First-principles data

We ran hybrid DFT (HSE06) on moganite (SiO$_2$) (-1.5% strain applied along the [100] axis) and found that its calculated smallest direct gap is 8.014 eV. As measured, unstrained SiO2 (P42/mnm) has an optical gap of 8.75 eV (single crystal, 290 K, optical absorption threshold).
When hexagonal Sb$_2$Si$_3$S$_9$ [P6$_3$/m] (-2% isotropic strain within the (0001) plane) is calculated with TASK, the calculated smallest direct gap is 2.929 eV.
When orthorhombic AuNaS [Cmcm] is calculated with PBE0, the calculated smallest direct gap is 4.061 eV.
We ran hybrid DFT (HSE06) on Sr2GeTe4 [P21/m] (on the lattice of Ba2GeTe4) and found that its calculated smallest direct gap is 1.149 eV.
When monoclinic Bi$_3$SbSeTe$_5$ [Pm] (-0.5% isotropic strain within the (001) plane) is calculated with rev-vdW-DF2 (remark: doubtful: the gap is so narrow that the bands may be crossed or inverted), the calculated smallest direct gap is 0.133 eV.
When orthorhombic C$_2$N$_2$S$_2$Se [Pnma] (+2.4% isotropic strain within the (001) plane) is calculated with rVV10, the calculated smallest direct gap is 1.945 eV.
When orthorhombic Ba$_3$SrSn$_2$O$_8$ [Amm2] is calculated with DD-PBE0, the calculated smallest direct gap is 5.039 eV.
We ran hybrid DFT (HSE06) on tetragonal K$_2$TeBr$_6$ [I4/m] and found that its calculated smallest direct gap is 3.138 eV and its hole effective mass (harmonic mean over directions) is 2.134 m_0.
We ran DFT (r2SCAN) on MgSn5Se6 [C2/m] (+5.4% shear strain between [100] and [010]) and found that its calculated smallest direct gap is 0.449 eV.
We ran HSE06+D3 on triclinic C$_{28}$H$_{18}$N$_6$ [P$\bar{1}$] and found that its calculated smallest direct gap is 0.627 eV.
When orthorhombic AlGa$_2$NAs$_2$ [Imm2] is calculated with hybrid DFT (HSE06), the calculated smallest direct gap is 0.364 eV.
When monoclinic C$_{10}$H$_{10}$Cl$_4$N$_2$Pt [C2/m] (at 6 gigapascals) is calculated with HSE06+D3(BJ), the calculated smallest direct gap is 2.219 eV.
When C2F6S [P21/m] is calculated with DD-RSH-CAM, the calculated smallest direct gap is 9.443 eV.
When rhombohedral NaCdCl$_3$ [R$\bar{3}$] (in the NaCdBr$_3$ lattice) is calculated with hybrid DFT (HSE06), the calculated smallest direct gap is 4.883 eV.
When rhombohedral AgCl$_3$ [R$\bar{3}$m] is calculated with GW (G0W0@HSE06), the calculated smallest direct gap is 2.764 eV.
When rhombohedral In$_3$GaTe$_2$Se$_2$ [R3m] (+2.4% isotropic strain within the (0001) plane) is calculated with HSE06+D3, the calculated smallest direct gap is 0.414 eV, the strain energy is 8.594 meV atom⁻¹ and the ⟨σ$_∥$⟩ (tension positive) is 1.711 GPa.